compound & space group & system & theory & result & measured \\
\hline
hexagonal PtNi₆Ge & #187 & NM calculation & DFT-PBEsol & DOS within ~0.2 eV of EF 1.820 states/eV per atom; total energy relative to the FM-initialised calculation 2.93 meV per Ni atom & - \\
monoclinic La₂TaNbO₈ & #5 & -1.6% (100) biaxial strain & DFT (r2SCAN) & E(ε) − E(0) 4.679 meV/atom; direction-averaged in-plane stress σip (positive for tension) -3.276 GPa & - \\
orthorhombic CH₂ClI & #33 & - & PET-MAD-S 1.6+D3(BJ) (machine-learned potential) & V/N 20 Å³/atom & volume = 20.71 Å³/atom (180 K, diffraction) \\
SiSn & P-3m1 & +2% uniaxial strain along [11-20], other dimensions held & GFN1-xTB (tight binding) & E(ε) − E(0) 3.193 meV/atom; uniaxial stress (tension positive) 1.886 GPa & - \\